formula  symmetry  case  measured  theory  remark  result
MoCoAl10  R-3  +1.6% biaxial strain in the (0001) plane  -  LDA  -  near-Fermi-level density of states (DOS, window half-width ≈ 0.4 eV) 0.473 states/eV per atom; total energy per atom referenced to zero strain 4.117 meV atom⁻¹; average of the two in-plane principal stresses (tension taken as positive) 2.828 GPa
GeSi3O8  C2/m  -  -  GW (G0W0 from PBE)  -  theoretical electronic band gap 6.94 eV
TiO2-II  Pbcn  -  TiO2 (anatase, I41/amd): electron mass 1 m_e (single crystal)  PBE  doubtful  electron effective mass 2.02 mₑ
Mg5HgS6  P3m1  -  -  LDA  -  formation energy per atom -1.24 eV per atom
LiPtIn2  Fm-3m  -  -  BLYP  -  average volume per atom 19.5 Å³ per atom
tetragonal Cd₇Ge  P4/mmm, No. 123  constrained to the Cd₇Sn lattice  -  PBE  doubtful  near-Fermi-level density of states (DOS, window half-width ≈ 0.2 eV) 0.408 states/eV per atom
fct FePt  -  -  volume 13.80 Å³/atom (diffraction)  PBEsol  -  average volume per atom 13.6 Å³ per atom
Bi₂S₃  -  nanosheet  -  revPBE+D3(BJ)  -  CBM depth below vacuum 5.13 eV
rock-salt MgSe  -  -  formation enthalpy -272 kJ/mol (NaCl type (B1), 298 K)  PBE  -  formation energy per atom -1.31 eV per atom
hexagonal HfN₂W  P-6m2, No. 187  -2.4% axial strain in the [0001] direction  -  revPBE  -  near-Fermi-level density of states (DOS, window half-width ≈ 0.2 eV) 0.365 states/eV per atom
HfTiSe2Te2  -  sheet  -  PBE  -  a 3.722 Å; length of lattice vector b 6.551 Å; average nearest-neighbor distance 2.678 Å; separation of the outermost nuclei along the surface normal 3.632 Å; distance from titanium to the closest atom in its first coordination shell 2.599 Å; maximum first-shell bond length around titanium 2.799 Å
tetragonal AsW  I4₁md, No. 109  -  -  PBEsol  -  elastic modulus C13 171.5 GPa; elastic modulus C33 270.1 GPa; elastic modulus C44 80.48 GPa